DFT results

* hexagonal ordered W0.5Mo0.5S2 (P-6m2, hexagonal), uniaxial strain ε = -2% along [1-100]: PBE+D3(BJ) lowest q = 0 optical phonon frequency ν_opt (minus sign if imaginary) 33.03 cm^-1, average electronic part of the relative permittivity 12.13, direction-averaged n(0) 3.483
* Ta6GeSi (Pm-3): GGA-PBEsol (remark: without LO-TO splitting) ω_max(Γ) 251 cm^-1
* WZ GaAs: PET-OMat-S (machine-learned potential) atomic volume 23.8 Å^3/atom [expt.: GaAs (F-43m): volume 22.59 Å³/atom (diffraction)]
* trigonal GeC (P3m1, trigonal): MACE-MPA-0 (machine-learned potential) atomic volume 12.4 Å^3/atom
* orthorhombic Cr3AlB4 (Pmmm, orthorhombic), uniaxial strain ε = -1.5% along [010]: SevenNet-l3i5 (machine-learned potential) strain energy 1.920 meV per atom, σ (uniaxial, tension positive) -4.671 GPa
* monoclinic MnNiV2O7 (C2, monoclinic): HSE (remark: not the ground state) largest local spin magnetic moment μ_spin 4.022 μ_B
* orthorhombic Fe2OF3 (Pmn21, orthorhombic): CHGNet 0.3.0 (machine-learned potential) (remark: not the ground state) energy relative to the Amm2 phase -6.25 meV per atom
* KLiTaNbO6 (R3): SCAN average electron effective mass 1.24 m_0
* tetragonal Sr2ZrSnO6 (I4/m, tetragonal): GGA-PBEsol (remark: doubtful: it includes the strain energy of another functional's geometry) ΔHf -2.86 eV atom⁻¹
* tetragonal LiInO2: LDA+SOC hole effective mass mh* harmonically averaged over directions 1.000 m_0
* LiBiHfZrO6 (I-4): GGA-PBE mass density 7.224 g/cm^3, mean nearest-neighbor separation 2.163 Å, lattice constant a 5.684 Å, c-axis lattice parameter 8.275 Å, average nearest-neighbor distance at the 4-coordinate Bi site 2.421 Å
* InBN2 (R3), at 10 GPa: RPBE+D3 (remark: doubtful: the gap is so narrow that the bands may be crossed or inverted) theoretical bandgap energy 0.07 eV
* NbCoSn (F-43m), +0.75% biaxial strain in the (001) plane: GGA-PBEsol theoretical smallest valence-to-conduction band gap at the same k-point 1.245 eV
* MgS2 (R-3m), +3% shear strain between [0001] and [1-100]: GGA-PBEsol strain energy 1.390 meV per atom, tangential stress 0.730 GPa
* tetragonal Ba2NbSnO6 (P4/mmm, tetragonal), under an applied pressure of 10 GPa: r²SCAN atomic volume 13.3 Å^3/atom
* SnO (Fm-3m): GGA-PBEsol longitudinal acoustic velocity (polycrystalline average) 4.435 km s⁻¹, isotropic aggregate VS 1.832 km s⁻¹, Debye temperature derived from elastic moduli 245.2 K [expt.: SnO (P4/nmm): Debye temperature 335 K (polycrystal, from elastic constants, ultrasonic pulse-echo speeds of sound)]